At the r²SCAN+D3(BJ) level, Ga5Al3Te3Se5 (P3m1) (at a pressure of 1 GPa) shows a mean atomic volume of 26.0 Å^3/atom. According to DFT (r2SCAN), SrCoSb (P63/mmc) (remark: doubtful: the run may have ended in a false, metastable or unconverged electronic or spin state; without LO-TO splitting) has a top zone-centre optical mode of 242 1/cm. According to r²SCAN+D3(BJ)-ATM, Hf2Nb3Te4 (Cm) (+2.4% shear strain between [001] and [010]) has an electronic density of states near the Fermi level (within about 0.2 eV) of 0.392 states/eV per atom. At the DFT-PBEsol level, Hf3NbN (Pm-3m) shows an electronic density of states near the Fermi level (within about 0.2 eV) of 0.542 states/eV per atom, a G_Hill of 96.19 GPa, a polycrystalline Young's modulus (Hill) of 244.2 GPa, a C11 of 281.7 GPa, a C12 of 123.9 GPa and a C44 of 109.8 GPa. According to HSE06+BSE, KLuO2 (P63/mmc) has an index of refraction n at a wavelength of 589 nm accounting for electron-hole attraction of 1.944. According to TASK, Mn4NiAl5 (P4/mmm) has an electronic density of states near the Fermi level (within about 0.2 eV) of 0.511 states/eV per atom, a spin polarisation near the Fermi level of -33.66 % and a maximum local spin moment of 3.313 μB. At the DFT (r2SCAN) level, ZrV2C (Cmcm) (biaxial ε∥ = -1.2%, (010) plane) shows a lattice parameter along the a axis of 3.137 angstrom, a b of 9.333 angstrom, a lattice parameter c of 6.921 angstrom, a ρ_calc of 6.723 g/cc, a nearest-neighbor distance averaged over all atoms of 2.266 angstrom and a distance from carbon to the closest atom in its first coordination shell of 2.169 angstrom. According to r²SCAN+rVV10, VPt2S6 (R-3) (spins alternating (10-10) planes) has a mean atomic volume of 18.6 Å^3/atom. According to r²SCAN+rVV10, Hf3RhMn2Al3 (P-62m) has a total magnetic moment per atom of 0.52 μB/atom. According to DFT (LDA), Pt7Si (Fm-3m) has an electronic density of states near the Fermi level (within about 0.2 eV) of 1.080 states/eV per atom. At the DFT-PBEsol level, orthorhombic antiperovskite Ca3SiO (Pnma) (-0.75% uniaxial strain parallel to [100]) shows a mean atomic volume of 20.2 Å^3/atom. Experiment gives unstrained Ca3SiO (Pnma) a volume of 20.98 Å³/atom (diffraction). At the DFT-PBEsol level, In3PAs2 (Immm) shows an electronic density of states near the Fermi level (within about 0.2 eV) of 0.544 states/eV per atom. According to hybrid DFT (HSE06), RuGaCl6 (R-3) has a C44 of 36.99 GPa, a maximum local spin moment of 0.804 μB, a Poisson's ratio (Voigt–Reuss–Hill average) of 0.226, a polycrystalline longitudinal sound velocity of 4.614 km s⁻¹, a transverse sound velocity vt of the polycrystalline aggregate of 2.747 km s⁻¹ and a θD^el of 328.1 K. According to DFT-PBEsol, α-cristobalite GeO2 (P41212) (-2.4% uniaxial strain parallel to [110]) (remark: doubtful) has an orientationally averaged effective hole mass (harmonic average) of 2.687 mₑ. According to PET-OMat-S (machine-learned potential), Fe7Pt2Co5 (P4/mmm) has a C44 of 108.5 GPa, a Poisson's ratio (Voigt–Reuss–Hill average) of 0.322, a polycrystalline longitudinal sound velocity of 5.224 km s⁻¹, a transverse sound velocity vt of the polycrystalline aggregate of 2.677 km s⁻¹ and a θD^el of 387.8 K. According to DFT-PBEsol, HfZrLiCuSn4 (Pmm2) has an electronic density of states near the Fermi level (within about 0.2 eV) of 0.480 states/eV per atom.